formula	symmetry	case	functional	remark	result	experiment
ZrGeSiN4	Cm	-	DFT (PBEsol)	doubtful	mean NN distance 1.858 Å; unit-cell parameter a 10.39 Å	-
vacancy-ordered double perovskite rubidium hexachlorotitanate(IV)	-	-	PET-OMat-S (machine-learned potential)	-	volume 29.9 A^3/atom	volume = 27.13 Å³/atom (diffraction)
W2CoNi	P4/mmm	-	DFT (PBEsol)	not the ground state	density 15.50 g/cm^3; mean NN distance 2.582 Å; unit-cell parameter a 3.156 Å; average nearest-neighbor distance at the 14-coordinate W site 2.752 Å	-
stishovite (silicon(IV) oxide)	P42/mnm	at 1.5 gigapascals	HSE06@PBE	-	theoretical smallest direct gap 7.242 eV	SiO2 (P42/mnm) at ambient pressure: optical gap = 8.75 eV (single crystal, 290 K, optical absorption threshold)
ordered Mg0.5Zn0.5S0.5Se0.5	P3m1	(0001) in-plane biaxial strain of +2.4%, no out-of-plane cell relaxation	HSE06@PBE	-	theoretical smallest direct gap 2.842 eV	-
ordered SrHf0.5Zr0.5O3	Amm2	at 4 gigapascals	DFT (PBE)	-	theoretical smallest direct gap 3.867 eV	-
Fe3CdSn	R3m	-0.75% biaxial strain in the (0001) plane	PET-OMat-S (machine-learned potential)	-	strain energy 1.227 meV atom⁻¹; half-trace of the in-plane stress tensor (compression negative) -1.645 GPa	-
In6P5As	P3m1	-	vdW-DF-C09	doubtful: the gap is so narrow that the bands may be inverted	electron effective mass 0.03 m0	-